Computed values

hybrid DFT (HSE06) gives RuRhGaGe in F$\bar{4}$3m (constrained to the RuCoGaGe lattice) an electronic density of states near the Fermi level (within about 0.2 eV) of 0.124 states/eV per atom.

DFT (r2SCAN) gives W3VSi2C6 in P3m1 (at 2.5 GPa) (remark: without LO-TO splitting) an ω$_{max}$(Γ) of 784 cm^-1.

In the lab, unstrained EuAgSeF (P4/nmm) shows a volume of 19.89 Å³/atom (293 K, diffraction). DFT (r2SCAN) predicts that EuAgSeF in P4/nmm (+2% [110] uniaxial strain) has a volume per atom of 19.8 Å3/atom.

hybrid DFT (HSE06) gives MgHg$_2$ZnS$_4$ in I$\bar{4}$2m a computed minimum direct band gap of 1.827 eV.

hybrid DFT (HSE06) gives Cd3Se2Te in Pmm2 a computed minimum direct band gap of 1.350 eV.

MS2 predicts that HfNiSi in I4/mmm has an electronic density of states near the Fermi level (within about 0.2 eV) of 0.641 states/eV per atom.

PET-OMAD-S (machine-learned potential) predicts that BaCuAs in P-6m2 has a volume per atom of 24.3 Å3/atom.

DFT (PBEsol) predicts that Cu$_2$GaBS$_4$ in I$\bar{4}$ (remark: without LO-TO splitting) has an ω$_{max}$(Γ) of 611 cm^-1.

PET-MAD-S 1.6 (machine-learned potential) gives Hf$_2$Au$_2$CuZnAl$_2$ in P$\bar{4}$m2 a volume per atom of 16.6 Å3/atom.

r2SCAN+rVV10 predicts that MgMn$_2$Hg$_2$Te$_5$ in Imm2 (remark: not the ground state; doubtful: it includes the strain energy of another functional's geometry) has a formation energy per atom of -0.47 eV/atom.

DFT (PBEsol) predicts that NbWCr2 in Fm-3m (on the lattice of VWCr2) (remark: without LO-TO splitting) has an ω$_{max}$(Γ) of 325 cm^-1.

DD-PBE0 predicts that SnWMoS$_6$ in Cm has a computed minimum direct band gap of 0.784 eV.

DFT-LDA predicts that NbSe2 in P63/mmc has an electronic density of states near the Fermi level (within about 0.4 eV) of 0.630 states/eV per atom.

DFT (PBEsol) predicts that CoAl$_5$ in P4/mmm has a volume per atom of 14.6 Å3/atom.

Measurements on TiPdGe (P-62m) find a volume of 15.52 Å³/atom (293 K, diffraction). DFT (r2SCAN) predicts that TiPdGe in P6$_3$/mmc has a volume per atom of 15.3 Å3/atom.

DFT (r2SCAN) gives ordered In$_{0.25}$Ga$_{0.25}$Al$_{0.5}$N in R-3m (20 GPa) a lattice parameter a of 2.928 Å, a c of 28.98 Å, a theoretical density of 6.819 g/cm3, an average nearest-neighbor distance ⟨d$_{NN}$⟩ of 2.045 Å, a shortest Al–neighbor distance in the first coordination shell of 2.005 Å and a maximum first-shell bond length around aluminum of 2.022 Å.

rVV10 predicts that CaPbCl$_2$I$_2$ in P$\bar{1}$ has a formation energy per atom of -1.73 eV/atom.

PET-OMAD-S (machine-learned potential) predicts that Al$_3$P$_2$As in Pmm2 has an arithmetic mean of the Voigt and Reuss shear moduli of 39.97 GPa, a Hill-averaged Young's modulus of 102.4 GPa, an isotropic Poisson ratio (VRH) of 0.281, a Vickers hardness predicted by an empirical model of 6.036 GPa, a longitudinal sound velocity v$_l$ (polycrystalline) of 6.797 km/s and a shear sound speed (polycrystalline) of 3.752 km/s.

DD-RSH-CAM gives In$_2$Ga$_2$PSb$_3$ in Cm (at 3 GPa) a computed E$_g$ of 0.86 eV.

hybrid DFT (HSE06) predicts that NiAs-type IrSn in P63/mmc (+1.5% biaxial strain in the (11-20) plane) (remark: without LO-TO splitting) has an ω$_{max}$(Γ) of 173 cm^-1.

mBEEF predicts that HfPt$_2$S$_5$Se in P3m1 (remark: doubtful: it includes the strain energy of another functional's geometry) has a formation energy per atom of -0.81 eV/atom.

DFT (PBEsol) gives Tl$_2$SiSe$_3$ in P$\bar{1}$ (-1.6% (001) biaxial strain) a strain-induced change in total energy of 1.815 meV atom⁻¹ and an average in-plane stress (tensile positive) of -0.623 GPa.

In experiments on unstrained KNbO3 (P4mm), the volume is 12.98 Å³/atom (diffraction). PET-MAD-S 1.6 (machine-learned potential) predicts that tetragonal potassium niobate (-1.5% [001] uniaxial strain) has a volume per atom of 13.0 Å3/atom.

WC predicts that trigonal lithium niobate (+1% (11$\bar{2}$0) biaxial strain) has a strain-induced change in total energy of 1.760 meV atom⁻¹ and an average in-plane stress (tensile positive) of 2.370 GPa.